First-principles data

Calculations on Mg6ZnSn in Amm2 with r²SCAN yield a ρ of 3.203 g cm⁻³, an average nearest-neighbor distance of 3.034 angstrom and an average nearest-neighbor distance at the 12-coordinate Zn site of 3.098 angstrom.
With HSE, we obtain for rhombohedral Zn5SSe3Te in No. 160 a calculated minimum direct band gap of 1.357 eV.
Calculations on Sr6SnPbNF in F-43m with LDA yield a formation energy from the elements of -1.3 eV/atom.
With SevenNet-l3i5 (machine-learned potential), we obtain for hexagonal AuRhO2 in No. 194 a volume per atom of 13 Å^3/atom.
Calculations on hexagonal Hf4InGaC2 in No. 187 with GGA-PBEsol (remark: without LO-TO splitting) yield a top zone-centre optical mode of 613 1/cm.
Calculations on rhombohedral Mg2CdZn2Te5 in No. 160 with r²SCAN yield a ρ of 4.833 g cm⁻³, an average nearest-neighbor distance of 2.722 angstrom, an a of 4.475 angstrom, a c lattice constant of 55.26 angstrom and an average nearest-neighbor distance at the 4-coordinate Te site of 2.749 angstrom.
With LDA, we obtain for tetragonal AlLa2 in No. 123 (remark: doubtful: it includes the strain energy of another functional's geometry) a formation energy from the elements of -0.2 eV/atom.
With PET-OMAD-S (machine-learned potential), we obtain for Si in Ia-3 (at 6 GPa) a volume per atom of 17 Å^3/atom. As measured, Si (Ia-3) at ambient pressure has a volume of 18.26 Å³/atom (diffraction).